We ran DFT-r2SCAN on Mg₄Rh₃Ag intermetallic in R3̄m and found that its small-sphere absorption in water over the 400–700 nm range is 22 μm²/μm³ and its small-sphere absorption in water over the 700–1350 nm range is 5.3 μm²/μm³.
We ran DFT-r2SCAN on CuMnTeS in R3m and found that its highest spin moment in any atom-centred sphere is 4.09 μ_B.
When Ta₃Au₂ intermetallic in I4/mmm is calculated with DFT-r2SCAN, the absorptive part ε2 of the interband dielectric function averaged from 800 to 2500 nm is 27.
We ran DFT-r2SCAN on GdCo₃P₂ (gadolinium cobalt phosphide) in Pmmn and found that its volume per atom is 13.1 Å³ per atom.
We ran DFT-r2SCAN on La₃NiGa intermetallic in C2/m and found that its incompressibility is 45 GPa.
We ran r2SCAN+rVV10 on LaInAs (lanthanum indium arsenide) in P4/nmm and found that its R(450 nm) is 36 %, its R(550 nm) is 34 %, its R(633 nm) is 30 % and its R(650 nm) is 30 %.
When CsKPuBr₆ (cesium potassium plutonium bromide) in Cc is calculated with r2SCAN+U, the convex hull distance ΔE_hull is 18 meV per atom and the mass density is 4.40 g/cm³.
Experiment gives LiYF4 (I41/a) a C11 of 121 GPa (tetragonal, single crystal, 298 K), a C12 of 60.9 GPa (single crystal), a C13 of 52.6 GPa (tetragonal, single crystal, 298 K), a C33 of 156 GPa (ultrasonic), a C44 of 40.9 GPa (tetragonal, single crystal, 298 K) and a C66 of 17.7 GPa (single crystal). When YLF (LiYF₄) is calculated with DFT-r2SCAN, the stiffness coefficient c11 is 126 GPa, the stiffness coefficient c12 is 57.2 GPa, the stiffness coefficient c13 is 64.9 GPa, the stiffness coefficient c33 is 171 GPa, the stiffness coefficient c44 is 40.9 GPa and the stiffness coefficient c66 is 23.5 GPa.
When NiPdCuGa intermetallic in I4̄m2 is calculated with DFT-r2SCAN, the R(450 nm) is 57 %, the R(550 nm) is 54 %, the R(633 nm) is 60 % and the R(650 nm) is 61 %.
We ran DFT-r2SCAN on GaTi₈N₄ (gallium titanium nitride) in I4/m and found that its R(450 nm) is 48 %, its R(550 nm) is 50 %, its R(633 nm) is 51 % and its R(650 nm) is 51 %.
We ran DFT-r2SCAN on Hf₂MoCo intermetallic in P4/mmm and found that its volume per atom is 17.0 Å³ per atom.
We ran DFT-r2SCAN on Sc4Mg3In2 in P-3m1 and found that its interband ε2 at 3 eV is 9.5 and its interband ε2 at 5 eV is 12.
We ran r2SCAN+rVV10 on MnTa₂S₆ (manganese tantalum sulfide) in P1̄ and found that its average spin moment per Mn atom including induced moments is 5 μ_B.
When Tb2HfS5 in Pnma is calculated with DFT-r2SCAN, the stiffness coefficient c44 is 56.6 GPa, the stiffness coefficient c55 is 51.9 GPa and the stiffness coefficient c66 is 53.1 GPa.
When Ag₃Au₂ intermetallic in Immm is calculated with DFT-r2SCAN, the stiffness coefficient c11 is 168 GPa, the stiffness coefficient c12 is 112 GPa, the stiffness coefficient c13 is 85.7 GPa, the stiffness coefficient c22 is 147 GPa, the stiffness coefficient c23 is 111 GPa and the stiffness coefficient c33 is 175 GPa.
We ran DFT-r2SCAN on Mo₄Mn₂Al₃C₃ (molybdenum manganese aluminum carbide) in C2/c and found that its number of 2p electrons per carbon atom in filled states is 3.2 and its barycentre of the filled part of the C 2p band referenced to the Fermi energy is -5.46 eV.